{"formula": "C₆H₄ClNO", "sg": "No. 4", "case": "-1% (100) biaxial strain", "xc": "DD-r2SCANH", "calculated min. direct gap [eV]": 3.306}
{"formula": "SrCa2TeN4", "sg": "Pmn21", "xc": "r2SCANh", "calculated min. direct gap [eV]": 2.863, "median of the energy distribution of optical transitions [eV]": 7.456}
{"formula": "cubic barium zirconate", "case": "-2% (110) biaxial strain", "measured": "unstrained BaZrO3 (cubic perovskite, Pm-3m): smallest direct gap 4.86 eV (UV-visible transmittance)", "xc": "HISS", "calculated min. direct gap [eV]": 5.689, "hole effective mass m_h* harmonically averaged over directions [m₀]": 1.183}
{"formula": "Ca2AgBiS4", "sg": "P2/m", "xc": "sX-LDA", "calculated min. direct gap [eV]": 1.902}
{"formula": "B7N4P3", "sg": "I-4m2", "xc": "DFT-HSE06", "calculated min. direct gap [eV]": 1.607}
{"formula": "CdSnTe₂", "sg": "No. 160", "xc": "HSE03", "calculated min. direct gap [eV]": 1.510}
{"formula": "Al₇As₄Sb₃", "sg": "No. 146", "xc": "DD-RSH-CAM", "calculated min. direct gap [eV]": 2.417}
{"formula": "α-carbon monoxide", "xc": "DD-RSH-CAM", "calculated min. direct gap [eV]": 13.00}
{"formula": "ordered Hg₀.₄Mg₀.₆S₀.₈Se₀.₂", "sg": "No. 119", "xc": "DFT-HSE06", "calculated min. direct gap [eV]": 2.340}
{"formula": "AgScSe₂", "sg": "No. 156", "xc": "DD-RSH-CAM+SOC", "calculated min. direct gap [eV]": 2.538}
{"formula": "C₅Cl₃MnO₅Sn", "sg": "No. 14", "case": "ε_biax = +2% in the (001) plane, all other strains zero", "xc": "DFT-r2SCAN", "calculated min. direct gap [eV]": 3.876}
{"formula": "In3Ga4AlAs8", "sg": "Pm", "case": "+1% biaxial strain in the (010) plane", "xc": "DFT-HSE06", "calculated min. direct gap [eV]": 0.570}
{"formula": "ordered Mg₀.₅Cd₀.₂₅Zn₀.₂₅S", "sg": "No. 156", "case": "+2.4% (0001) biaxial strain", "xc": "GW (G₀W₀@r2SCAN)", "calculated min. direct gap [eV]": 3.346}
{"formula": "C₈H₇SbTe₂", "sg": "No. 4", "case": "ε_biax = -1.5% in the (001) plane, all other strains zero", "xc": "r2SCAN+D3(BJ)", "calculated min. direct gap [eV]": 0.719}
{"formula": "TaBiS₄", "sg": "No. 52", "xc": "HSEsol", "calculated min. direct gap [eV]": 0.535, "median of the energy distribution of optical transitions [eV]": 2.583}
{"formula": "Li3AsS3Te", "sg": "R3m", "xc": "DFT-r2SCAN", "calculated min. direct gap [eV]": 1.784}
{"formula": "Ge2HfCl7F", "sg": "Cm", "xc": "r2SCAN+rVV10", "calculated min. direct gap [eV]": 3.308}
{"formula": "wurtzite beryllium oxide", "sg": "No. 186", "case": "strained +5.4% in shear between [11-20] and [1-100]", "measured": "unstrained BeO (wurtzite, P63mc): band gap 10.6 eV", "xc": "TASK", "calculated min. direct gap [eV]": 9.831}
{"formula": "ZnAg₂GeSSe₃", "sg": "No. 8", "xc": "DFT-HSE06", "calculated min. direct gap [eV]": 1.008}
{"formula": "PbSrCu₂Lu₂S₆", "sg": "No. 38", "case": "+1.5% uniaxial strain parallel to [100]", "xc": "EV93", "calculated min. direct gap [eV]": 1.919}
{"formula": "ordered Mg₀.₅Zn₀.₅Se₀.₅Te₀.₅", "sg": "No. 160", "xc": "GW (G₀W₀@r2SCAN)", "calculated min. direct gap [eV]": 1.955}
{"formula": "chalcopyrite copper gallium telluride", "case": "+0.5% uniaxial strain parallel to [110]", "measured": "CuGaTe2 (I-42d): hole mass 0.65 m_e (powder, doped, 300 K, density-of-states mass from measured Seebeck and Hall data); unstrained CuGaTe2 (I-42d): band gap 1.24 eV (at about 300 K)", "xc": "DFT-HSE06", "calculated min. direct gap [eV]": 1.310, "hole effective mass m_h* harmonically averaged over directions [m₀]": 0.215, "strain energy [meV/atom]": 0.151, "σ (uniaxial, tension positive) [GPa]": 0.350}
{"formula": "LaTlSe2", "sg": "R-3m", "xc": "DFT (LDA)", "calculated min. direct gap [eV]": 1.836}
{"formula": "C10H16N2O3Te4", "sg": "C2/c", "xc": "PBEsol+D3(BJ)", "calculated min. direct gap [eV]": 1.867}
{"formula": "Pt₂Sn₃Se₁₀", "sg": "No. 164", "case": "-2% (0001) biaxial strain", "xc": "r2SCAN+D3(BJ)", "remark": "doubtful: the gap is so narrow that the bands may be crossed or inverted", "calculated min. direct gap [eV]": 1.105}
{"formula": "bismuthinite (bismuth sulfide)", "sg": "No. 62", "case": "at a pressure of 2 GPa", "measured": "Bi2S3 (Pnma): smallest direct gap 1.7 eV (electrodeposited film)", "xc": "OFR2", "calculated min. direct gap [eV]": 1.351}
{"formula": "GeSi2", "sg": "P-3m1", "case": "-1.2% biaxial strain in the (0001) plane", "xc": "DFT-HSE06", "calculated min. direct gap [eV]": 1.375, "strain energy [meV/atom]": 4.577, "average in-plane normal stress (+ tensile, − compressive) [GPa]": -2.878}
{"formula": "chalcopyrite silver gallium telluride", "measured": "band gap 1.15 eV", "xc": "r2SCAN0", "calculated min. direct gap [eV]": 2.012}
{"formula": "ordered Al₀.₅Ga₀.₅S", "sg": "No. 8", "xc": "PBEsol0", "calculated min. direct gap [eV]": 3.551}
{"formula": "Sn2BiNbO6", "sg": "R3", "case": "+4.5% uniaxial strain along [11-20]", "xc": "rev-vdW-DF2", "calculated min. direct gap [eV]": 2.489}
{"formula": "ordered Mg₀.₄Hg₀.₆Te", "sg": "No. 119", "case": "-0.8% (001) biaxial strain", "xc": "DFT-HSE06", "calculated min. direct gap [eV]": 1.054, "strain energy [meV/atom]": 0.651, "average in-plane normal stress (+ tensile, − compressive) [GPa]": -0.344}
{"formula": "Bi₄Sc₂Ba₃", "sg": "No. 12", "case": "ε_biax = +1.5% in the (100) plane, all other strains zero", "xc": "GW (G₀W₀@PBE)", "calculated min. direct gap [eV]": 1.160}